SevenNet-0 (machine-learned potential) run on Mg2TiSiO6 (R3) finished: shear modulus (Hill average) = 83.36 GPa, Young's modulus (Hill average) = 214.6 GPa, elastic constant C11 = 319.9 GPa, elastic constant C12 = 138.8 GPa, elastic constant C13 = 82.96 GPa, elastic constant C33 = 278.2 GPa
PET-OMAD-S (machine-learned potential) run on Cd6SSe2Te3 (Cm) finished: shear modulus (Hill average) = 13.72 GPa, Young's modulus (Hill average) = 37.42 GPa
MACE-MPA-0 (machine-learned potential) run on In3PAs2 (C222) finished: shear modulus (Hill average) = 23.30 GPa, Young's modulus (Hill average) = 61.69 GPa, highest zone-centre vibration of the computed cell = 301.4 cm⁻¹, energy relative to the C2221 order = 2.857 meV/atom, Poisson's ratio (Hill average) = 0.324, Vickers hardness (empirical estimate) = 3.518 GPa
r²SCAN run on Y2GeHfO7 (Cm) finished: shear modulus (Hill average) = 41.44 GPa, Young's modulus (Hill average) = 111.1 GPa, Poisson's ratio (Hill average) = 0.340, longitudinal speed of sound in a polycrystal = 5.621 km/s, transverse speed of sound in a polycrystal = 2.767 km/s
SevenNet-l3i5 (machine-learned potential) run on YScIn2N4 (P1) finished: shear modulus (Hill average) = 84.67 GPa, Young's modulus (Hill average) = 216.9 GPa, highest zone-centre vibration of the computed cell = 561.9 cm⁻¹, energy relative to the C2/m order = 20.08 meV/atom, Poisson's ratio (Hill average) = 0.281, longitudinal speed of sound in a polycrystal = 6.470 km/s
PBE run on LiInTe2 (R3m) (remark: doubtful) finished: shear modulus (Hill average) = 10.55 GPa, Young's modulus (Hill average) = 27.83 GPa, elastic constant C11 = 44.94 GPa, elastic constant C12 = 23.68 GPa, elastic constant C13 = 13.86 GPa, elastic constant C33 = 40.23 GPa
SevenNet-0 (machine-learned potential) run on RuRhAgAl (F-43m) finished: shear modulus (Hill average) = 12.33 GPa, Young's modulus (Hill average) = 36.08 GPa, elastic constant C11 = 174.5 GPa, elastic constant C12 = 160.6 GPa, elastic constant C44 = 18.03 GPa, Poisson's ratio (Hill average) = 0.464
PET-MAD-S 1.6 (machine-learned potential) run on TlSe-type InTlTe2 (I4/mcm) finished: shear modulus (Hill average) = 11.25 GPa, Young's modulus (Hill average) = 28.62 GPa, elastic constant C11 = 32.64 GPa, elastic constant C12 = 14.45 GPa, elastic constant C13 = 11.58 GPa, elastic constant C33 = 49.42 GPa
CHGNet 0.3.0 (machine-learned potential) run on AlCu (Pm-3m) (remark: doubtful: the cell is unstable against strain in DFT) finished: shear modulus (Hill average) = 12.24 GPa, Young's modulus (Hill average) = 35.51 GPa, elastic constant C11 = 122.8 GPa, elastic constant C12 = 119.3 GPa, elastic constant C44 = 32.85 GPa, Poisson's ratio (Hill average) = 0.451 [measured: AlCu (C2/m): Young's modulus 155 GPa]
PBEsol run on hexagonal tungsten silicide (P6222) finished: shear modulus (Hill average) = 157.8 GPa, Young's modulus (Hill average) = 386.9 GPa, elastic constant C11 = 454.4 GPa, elastic constant C12 = 85.95 GPa, elastic constant C13 = 150.3 GPa, elastic constant C33 = 438.9 GPa [measured: WSi2 (I4/mmm): shear modulus 204 GPa, Young's modulus 468 GPa]
CHGNet 0.3.0 (machine-learned potential) run on ZnTeO4 (P2/c) finished: shear modulus (Hill average) = 34.81 GPa, Young's modulus (Hill average) = 93.43 GPa, Poisson's ratio (Hill average) = 0.342, longitudinal speed of sound in a polycrystal = 4.866 km/s, transverse speed of sound in a polycrystal = 2.385 km/s, elastic Debye temperature = 352.1 K
PET-OMat-S (machine-learned potential) run on ordered GeSe0.5Te0.5 (P3m1) finished: shear modulus (Hill average) = 20.16 GPa, Young's modulus (Hill average) = 50.23 GPa, elastic constant C11 = 75.86 GPa, elastic constant C12 = 22.87 GPa, elastic constant C13 = 22.04 GPa, elastic constant C33 = 34.06 GPa
MACE-MPA-0 (machine-learned potential) run on PtNi7Ge2Si6 (Pm) finished: shear modulus (Hill average) = 68.33 GPa, Young's modulus (Hill average) = 179.2 GPa, Poisson's ratio (Hill average) = 0.311, longitudinal speed of sound in a polycrystal = 5.803 km/s, transverse speed of sound in a polycrystal = 3.040 km/s, elastic Debye temperature = 431.6 K
PET-MAD-S 1.6 (machine-learned potential) run on SnTe (Fm-3m), on the lattice of GeTe finished: shear modulus (Hill average) = 28.90 GPa, Young's modulus (Hill average) = 79.28 GPa, elastic constant C11 = 253.1 GPa, elastic constant C12 = 27.61 GPa, elastic constant C44 = 5.75 GPa, Poisson's ratio (Hill average) = 0.371
GFN1-xTB (tight binding) run on ordered Ge0.875Sn0.125 (Cm) finished: shear modulus (Hill average) = 29.14 GPa, Young's modulus (Hill average) = 76.47 GPa, Poisson's ratio (Hill average) = 0.312, Vickers hardness (empirical estimate) = 4.400 GPa, longitudinal speed of sound in a polycrystal = 4.544 km/s, transverse speed of sound in a polycrystal = 2.374 km/s
PET-OMAD-S+D3(BJ) (machine-learned potential) run on InGaNAs (P3m1) finished: shear modulus (Hill average) = 30.08 GPa, Young's modulus (Hill average) = 81.34 GPa, elastic constant C11 = 129.5 GPa, elastic constant C12 = 72.45 GPa, elastic constant C13 = 61.76 GPa, elastic constant C33 = 180.1 GPa
PBE run on A-type lutetium sesquioxide (P-3m1) finished: shear modulus (Hill average) = 43.63 GPa, Young's modulus (Hill average) = 119.7 GPa, elastic constant C11 = 267.5 GPa, elastic constant C12 = 150.8 GPa, elastic constant C13 = 102.3 GPa, elastic constant C33 = 193.1 GPa [measured: Lu2O3 (Ia-3): Young's modulus 200 GPa (ceramic); Lu2O3 (Mn2O3 type, Ia-3): shear modulus 69.31 GPa (polycrystal, 293 K, 96% dense, resonance)]
r²SCAN run on GaAlAsSb (P3m1), on the lattice of GaAlPSb finished: shear modulus (Hill average) = 38.88 GPa, Young's modulus (Hill average) = 100.3 GPa, elastic constant C11 = 138.7 GPa, elastic constant C12 = 57.48 GPa, elastic constant C13 = 41.55 GPa
SevenNet-0 (machine-learned potential) run on Al2NP (P3m1) finished: shear modulus (Hill average) = 34.82 GPa, Young's modulus (Hill average) = 92.53 GPa, elastic constant C11 = 103.5 GPa, elastic constant C12 = 49.96 GPa, elastic constant C13 = 93.74 GPa, elastic constant C33 = 265.9 GPa
PET-OMat-S (machine-learned potential) run on TiSiC2 (P63mc) finished: shear modulus (Hill average) = 79.76 GPa, Young's modulus (Hill average) = 208.4 GPa, elastic constant C11 = 328.0 GPa, elastic constant C12 = 107.1 GPa, elastic constant C13 = 121.6 GPa, elastic constant C33 = 264.2 GPa
PBEsol run on InGa2As2Sb (Imm2) finished: shear modulus (Hill average) = 31.59 GPa, Young's modulus (Hill average) = 80.03 GPa, Poisson's ratio (Hill average) = 0.267, Vickers hardness (empirical estimate) = 4.770 GPa, longitudinal speed of sound in a polycrystal = 4.238 km/s, transverse speed of sound in a polycrystal = 2.390 km/s
PET-OMat-S (machine-learned potential) run on La3Sn (Pm-3m) finished: shear modulus (Hill average) = 21.30 GPa, Young's modulus (Hill average) = 54.81 GPa, elastic constant C11 = 61.45 GPa, elastic constant C12 = 33.54 GPa, elastic constant C44 = 28.28 GPa, Poisson's ratio (Hill average) = 0.287
MACE-MPA-0+D3(BJ) (machine-learned potential) run on ordered Sn0.75Si0.25Se2 (P-3m1) finished: shear modulus (Hill average) = 16.67 GPa, Young's modulus (Hill average) = 42.11 GPa, elastic constant C11 = 96.99 GPa, elastic constant C12 = 33.79 GPa, elastic constant C13 = 9.34 GPa, elastic constant C33 = 27.48 GPa
MACE-MPA-0 (machine-learned potential) run on Pd2Cu2InGa (P-6m2) finished: shear modulus (Hill average) = 34.42 GPa, Young's modulus (Hill average) = 94.60 GPa, elastic constant C11 = 195.0 GPa, elastic constant C12 = 124.2 GPa, elastic constant C13 = 64.50 GPa, elastic constant C33 = 234.5 GPa